{"formula": "Cu5AgSi", "sg": "P4/mmm", "case": "on the lattice of Pd5AgSi", "xc": "r2SCAN+SOC", "DOS near E_F (about ±0.2 eV) [states/eV per atom]": 0.377}
{"formula": "rhombohedral ordered ScGe0.5Sn0.5O3", "sg": "R3", "xc": "r2SCAN meta-GGA", "lowest optical phonon frequency at Γ (imaginary shown as negative) [cm-1]": 92.25, "mean clamped-ion dielectric constant": 5.049, "directionally averaged long-wavelength refractive index": 2.247, "optical birefringence (extraordinary minus ordinary)": -0.056}
{"formula": "hexagonal KBeSb", "sg": "P-6m2", "xc": "AM05", "directional harmonic mean hole mass ⟨1/m_h*⟩⁻¹ [mₑ]": 0.304, "VRH shear modulus G [GPa]": 23.04, "isotropic Young's modulus in the Voigt–Reuss–Hill (VRH) scheme [GPa]": 55.61, "elastic stiffness c11 [GPa]": 98.23, "elastic stiffness c12 [GPa]": 24.82}
{"formula": "monoclinic ordered Zn2Sn0.25Ge0.75O4", "sg": "Cm", "xc": "rigid-ion Morse (force field)", "remark": "doubtful: the cell isn't fully relaxed", "bulk elastic modulus [GPa]": 152}
{"formula": "cubic Ag3BiSe4", "sg": "P-43m", "xc": "OFR2", "ΔE_f [eV per atom]": -0.1}
{"formula": "TiMo3S6Te2", "sg": "P3m1", "case": "+1.5% biaxial strain in the (0001) plane", "xc": "r2SCAN-L", "calculated VBM–CBM gap [eV]": 0.0}
{"formula": "tetragonal AlB4N5", "sg": "I-4", "xc": "DD-RSH-CAM", "calculated E_g^dir [eV]": 6.917}
{"formula": "Hg3ZnS3Te", "sg": "R3m", "xc": "DFT (PBEsol)", "volume [Å³ per atom]": 26}
{"formula": "orthorhombic PbSn3Se4", "sg": "Cmmm", "xc": "LDA (VWN)", "calculated VBM–CBM gap [eV]": 0.0}
{"formula": "HfTi3C2N2", "sg": "I4/mmm", "xc": "mBEEF", "ΔE_f [eV per atom]": -1.4}
{"formula": "orthorhombic Pd3HgO6", "sg": "Cmmm", "xc": "DFT (PBEsol)", "lowest optical phonon frequency at Γ (imaginary shown as negative) [cm-1]": 75.33}
{"formula": "orthorhombic Ra2SrS3", "sg": "Immm", "xc": "DFT (PBEsol)", "calculated E_g^dir [eV]": 2.145}
{"formula": "tetragonal Hf4TaW3Si4", "sg": "I-42m", "case": "ε_biax = -1.5% in the (001) plane", "xc": "MACE-MPA-0 (machine-learned potential)", "lowest optical phonon frequency at Γ (imaginary shown as negative) [cm-1]": -69.68}
{"formula": "SiO2", "sg": "Ibam", "xc": "vdW-DF-cx", "volume [Å³ per atom]": 12, "experiment": "SiO2 (P3221): volume = 12.56 Å³/atom (diffraction)"}
{"formula": "monoclinic BaSr2NiO4", "sg": "C2/c", "xc": "rigid-ion Morse (force field)", "bulk elastic modulus [GPa]": 67}
{"formula": "monoclinic Rh10SnPb", "sg": "C2/m", "case": "uniaxially strained by -2% along [100]", "xc": "r2SCAN meta-GGA", "maximum distance from Rh to its first-shell neighbors [Å]": 2.857, "average transverse strain [%]": 0.754}
{"formula": "tetragonal NiAgAl4", "sg": "P4/mmm", "xc": "MACE-MPA-0 (machine-learned potential)", "lowest optical phonon frequency at Γ (imaginary shown as negative) [cm-1]": 127.0}
{"formula": "MgTiO3", "sg": "Cmcm", "case": "on the lattice of MgGeO3", "xc": "HSE06+BSE", "binding energy of the first direct exciton [eV]": 0.549, "index of refraction n at a wavelength of 589 nm accounting for electron-hole attraction": 2.401, "experiment": "unstrained MgTiO3 (geikielite (hexagonal), R-3): refractive index = 2.19 (mean index)"}
{"formula": "tetragonal TaFePtPd", "sg": "I-4m2", "case": "ε_biax = -2% in the (001) plane", "xc": "EAM (force field)", "remark": "doubtful: it relaxed to a cell whose proportions differ from the given one's by over 8%; without LO-TO splitting", "highest-frequency Γ mode without LO–TO splitting [cm-1]": 218}
{"formula": "monoclinic HgCN2", "sg": "P21/c", "case": "ε_biax = -3% in the (010) plane", "xc": "rVV10", "remark": "without LO-TO splitting", "highest-frequency Γ mode without LO–TO splitting [cm-1]": 2015}
{"formula": "tetragonal Au2ZnGeTe4", "sg": "I-4", "xc": "HSE06 hybrid DFT", "ΔE_f [eV per atom]": -0.2}
{"formula": "rhombohedral Ba2LaTaO6", "sg": "R-3", "case": "uniaxially strained by +0.8% along [1-100]", "xc": "r2SCAN meta-GGA", "remark": "without LO-TO splitting", "highest-frequency Γ mode without LO–TO splitting [cm-1]": 782}
{"formula": "tetragonal OsO4", "sg": "I-42m", "case": "at a pressure of 2 GPa", "xc": "HSE06+D3", "volume [Å³ per atom]": 15, "experiment": "OsO4 (C2) at ambient pressure: volume = 16.43 Å³/atom (diffraction)"}
{"formula": "orthorhombic Sr3SnO4", "sg": "Amm2", "xc": "HSE06 hybrid DFT", "lowest optical phonon frequency at Γ (imaginary shown as negative) [cm-1]": -245.0}